Computed values

Compound, Symmetry, Case, Functional, Remark, Result, expt.
ordered Sn0.25Si0.75, C2/m, "aluminum-for-tin substitution (Al_Sn), site fraction 1/8", PBE, -, energy of substitution -0.50 eV, -
tantalum carbide, -, "(11-20) surface slab, thickness of about 11 Å, with substitution of the outermost C by Si", r2SCAN+SOC, -, E_vac − EF 4.86 eV, -
PbSe, Cmcm, "sheet, 4 layers", HSE06@PBE, -, calculated E_gap 1.35 eV, "bulk PbSe (Fm-3m): band gap = 0.27 eV (powder, diffuse reflectance)"
4H-zinc sulfide(11-20) slab, -, 9.6-Å-thick slab, MACE-MPA-0 (machine-learned potential), -, specific surface energy 0.42 J/m2, -
NbTa5N6, Pm, "neutral niobium on the tantalum site (Nb_Ta) (site 5 of 5), 24-atom host supercell, chemical potentials taken from the elemental phases", PBEsol, -, formation energy E_f 0.03 eV, -
hcp aluminum(10-10) slab, -, 4.9-Å-thick slab, revPBE+D3(BJ), -, density of states N(E) averaged over approximately EF ± 0.2 eV 0.464 states/eV per atom, -
TiRu2Cu, P4/mmm, -, PBE, -, density of states N(E) averaged over approximately EF ± 0.2 eV 1.125 states/eV per atom; ⟨vF⟩ 3.360 10⁵ m/s, -
NiPdGe, P4/nmm, "neutral germanium vacancy (V_Ge), 24-atom host supercell, chemical potentials taken from the elemental phases", PW91, doubtful: it includes the strain energy of another functional's geometry, formation energy E_f 1.87 eV, -
ordered InSe0.5S0.5, P-6m2, -, MACE-MPA-0+D3(BJ) (machine-learned potential), -, C44 9.73 GPa, -
NiRhCuAl, Pmm2, "(110) surface, 4.3 Å film", PBE, -, calculated E_gap 0.00 eV, -
CaAu2Cd, -, "(110) film, about 7 Å thick, with Ag for the outermost Ca", LDA, doubtful, density of states N(E) averaged over approximately EF ± 0.2 eV 0.429 states/eV per atom, -
Ga4Se3S, Cm, "sheet, 1 layer", revTPSS, doubtful, electron affinity 3.65 eV, -